In the lab, unstrained ZnS (6H, P63mc) shows a band gap of 3.84 eV.
Task: estimate the HSE06@PBE result for 6H-ZnS (P63mc) (-4.5% uniaxial strain along [0001]).
Answer: computed E_g 3.10 eV

Task: estimate the rVV10 result for Ge2TeSe (Pmc21) (+1.2% biaxial strain in the (001) plane).
Answer: maximum first-shell bond length around germanium 2.837 Å and lattice strain Δd/d_0 of the (001) planes -0.869 %

When unstrained BeTe (zincblende, F-43m) is measured, the band gap is 2.7 eV.
Q: What does GW (G₀W₀@LDA) give for wurtzite beryllium telluride (-3.6% biaxial strain parallel to (0001))?
A: The computed E_g is 2.66 eV.

Q: What does PET-MAD-S 1.6 (machine-learned potential) give for GaInN2 (#123) (same cell size and shape as InScN2)?
A: The G_Hill is 89.76 GPa, the Hill Young's modulus E_H is 219.1 GPa, the C11 is 296.3 GPa, the C12 is -1.65 GPa, the C13 is 101.1 GPa and the C33 is 183.1 GPa.